hybrid DFT (HSE06) run on orthorhombic tridymite (SiO2) (C2221, No. 20) finished: atomic volume = 15.5 Å^3/atom [lab value: volume 15.08 Å³/atom (diffraction)]
DFT (PBEsol) run on Mg3CdO4 (Pmm2, No. 25) finished: atomic volume = 12.3 Å^3/atom
DFT (r2SCAN) run on Ta5W (Cmmm, No. 65) finished: atomic volume = 17.6 Å^3/atom
hybrid DFT (HSE06) run on Pt5Ni (P4/mmm, No. 123) (remark: doubtful) finished: atomic volume = 14.7 Å^3/atom
OFR2 run on BaCdPt2In (F222, No. 22) finished: atomic volume = 23.5 Å^3/atom
PBEsol+D3(BJ)-ATM+SOC run on NaAgPo (P4/nmm) finished: atomic volume = 24.8 Å^3/atom
DFT (PBEsol) run on PbB2Se4 (I422) finished: atomic volume = 21.5 Å^3/atom
SCAN+rVV10 run on W4S3Se5 (P3m1, No. 156) finished: atomic volume = 19.6 Å^3/atom
HSEsol run on BaAuMg2Si (I4mm) finished: atomic volume = 23.9 Å^3/atom
DFT (r2SCAN) run on SrPtP (P-6m2, No. 187) finished: atomic volume = 22.0 Å^3/atom
r²SCAN+D3(BJ) run on ZnTl2Se4 (I-4, No. 82) finished: atomic volume = 27.7 Å^3/atom
MS2 run on LiBeP (P-6m2, No. 187) finished: atomic volume = 14.8 Å^3/atom [lab value: LiBeP (P4/nmm): volume 13.15 Å³/atom (diffraction)]
hybrid DFT (HSE06) run on corundum V2O3, +2% (11-20) biaxial strain (remark: doubtful: it relaxed to a cell whose proportions differ from the given one's by over 8%) finished: atomic volume = 10.3 Å^3/atom [lab value: unstrained V2O3 (R-3c): volume 9.91 Å³/atom (diffraction)]
DFT-LDA run on Sn3Ge2SiN8 (R3m, No. 160), at 6 GPa finished: atomic volume = 10.8 Å^3/atom
SCAN run on MgSc3N (Pm-3m) finished: atomic volume = 18.3 Å^3/atom
hybrid DFT (HSE06) run on Ba2SrAs2 (P-3m1, No. 164), +1.5% (0001) biaxial strain finished: atomic volume = 37.1 Å^3/atom